orthorhombic InGaAlP3 in Imm2 by HSE06@PBE → computed minimum direct band gap 2.314 eV
tetragonal CsAuCl3 perovskite in I4/mmm by PBEsol → hole eff. mass (directional harmonic avg.) 0.197 m_e, G_H 7.12 GPa, Hill Young's modulus E_H 18.71 GPa, elastic stiffness constant C11 29.83 GPa, elastic stiffness constant C12 18.58 GPa, elastic stiffness constant C13 4.98 GPa
hexagonal HfWN2 in P-6m2 by optB86b-vdW → product of resistivity and electron mean free path in the ab plane 31.78 10⁻¹⁶ Ω m², ρ_0 × λ (∥ c) 165.9 10⁻¹⁶ Ω m²
HfMoCO in P3m1 by PBEsol → E_form -1.02 eV per atom
hexagonal close-packed yttrium, at 1 GPa by PW91 → computed E_gap 0.00 eV [measured: Y (α, P63/mmc) at ambient pressure: band gap = 0 eV (a metal, no gap)]
rock-salt zirconium monocarbide, at 4 GPa by r2SCAN (remark: without LO-TO splitting) → highest Γ-point phonon frequency 420 cm-1 [measured: ZrC (Fm-3m) at ambient pressure: zone-centre TO phonon = 13 THz, or 434 cm⁻¹ (zone-centre optical mode, TO and LO not distinguished)]
hexagonal Ta2VN3 in P-6m2 by RPBE → E_form -1.15 eV per atom
tetragonal ordered GaP0.5Sb0.5 in P-4m2 by PBEsol → E_form -0.19 eV per atom
cubic RhZn in Pm-3m by PBEsol → electronic density of states near the Fermi level (within about 0.4 eV) 0.925 states/eV per atom, G_H 83.27 GPa, Hill Young's modulus E_H 219.4 GPa, elastic stiffness constant C11 264.3 GPa, elastic stiffness constant C12 168.2 GPa, elastic stiffness constant C44 120.3 GPa
hexagonal AlCu in P63/mmc by PET-OMAD-S (machine-learned potential) → V/N 15.1 Å³ per atom [measured: AlCu (C2/m): volume = 14.03 Å³/atom (diffraction)]
cubic BAs in F-43m, at 3 GPa by PBEsol (remark: without LO-TO splitting) → highest Γ-point phonon frequency 707 cm-1 [measured: BAs (zinc blende, F-43m) at ambient pressure: highest zone-centre phonon = 698 cm⁻¹ (single crystal, 294 K, Raman spectroscopy)]
cubic LiAu3 in Pm-3m by PBEsol → a-axis lattice constant 3.982 angstrom, mass density 15.72 g cm⁻³, ⟨d_NN⟩ 2.816 angstrom [measured: a = 3.973 Å (diffraction)]